Q: What does GGA-PBEsol give for Ti$_{3}$N$_{2}$ in R-3c?
A: The electronic DOS in a window of about ±0.2 eV centered on the Fermi energy is 0.416 states/eV per atom.

Task: estimate the r²SCAN result for V$_{Zn}$ (q = 0) in zinc silicate-II (relative to the pure elements, supercell of 28 atoms) (remark: doubtful: it includes the strain energy of another functional's geometry).
Answer: defect formation energy 7.1 eV

Q: What does r²SCAN give for Li substituting for Mg in eta-MgZn2 in P63/mmc (25% Li)?
A: The lattice constant a is 5.107 angstrom, the c is 8.402 angstrom, the mean dopant-site bond length (CN = 16) is 3.022 angstrom and the per-atom volume change ΔV/V$_{0}$ is -1.401 %.

Q: What does revPBE give for the (0001) surface of Hf in P6/mmm (16.2 Å film)?
A: The electron work function is 3.1 eV.
As measured, Hf (hcp, P63/mmc) has a work function of 3.6 eV (polycrystal).

Task: estimate the LDA+SOC result for a 2D sheet of TaSnS$_{3}$Se in Pm (thickness of 2 layers).
Answer: electron work function 5.7 eV

Task: estimate the GGA-PBE result for Ni$_{2}$GeSi in Pmn2$_{1}$.
Answer: electronic DOS in a window of about ±0.2 eV centered on the Fermi energy 0.289 states/eV per atom

Task: estimate the GGA-PBE result for CoNiIn$_{2}$ in P4/mmm.
Answer: electronic DOS in a window of about ±0.4 eV centered on the Fermi energy 0.580 states/eV per atom, spin polarization near the Fermi level -7.90 % and largest single-site spin moment (m$_{max}$) 0.600 μB

Task: estimate the GGA-PBEsol result for Fe$_{As}$ (q = 0) in FeAsCl in Pmn2$_{1}$ (supercell size: 24 atoms).
Answer: computed widest DOS gap near the Fermi level E$_{F}$ 0.312 eV and computed energy separation between the highest filled and lowest empty states 0.312 eV

Task: estimate the r2SCAN+rVV10 result for the PtNiAl$_{3}$ (11-20) surface in P3m1 (t$_{film}$ = 8.2 Å).
Answer: electronic DOS in a window of about ±0.2 eV centered on the Fermi energy 0.317 states/eV per atom

Q: What does GGA-PBEsol give for beta-tin nitride?
A: The C$_{44}$ is 33.79 GPa, the maximum zone-centre phonon frequency ω$_{max}$ of the modelled cell is 760.7 cm^-1, the Poisson's ratio (Voigt–Reuss–Hill average) is 0.375, the theoretical Vickers hardness (H$_{v}$, empirical model) is 4.733 GPa, the longitudinal wave velocity of the polycrystalline aggregate is 5.155 km/s and the polycrystalline transverse sound velocity is 2.305 km/s.
Experiment gives Sn3N4 (Fd-3m) a Vickers hardness of 11 GPa (load 1 N).

Task: estimate the rev-vdW-DF2 result for the matlockite-type PbFBr (100) surface (t$_{film}$ = 10.4 Å) (remark: doubtful: it includes the strain energy of another functional's geometry).
Answer: surface energy 0.4 J m-2

Q: What does rev-vdW-DF2 give for the W$_{2}$GeSi$_{3}$ (010) surface in Amm2 (t$_{film}$ = 4.6 Å) (remark: doubtful)?
A: The electronic DOS in a window of about ±0.2 eV centered on the Fermi energy is 0.779 states/eV per atom.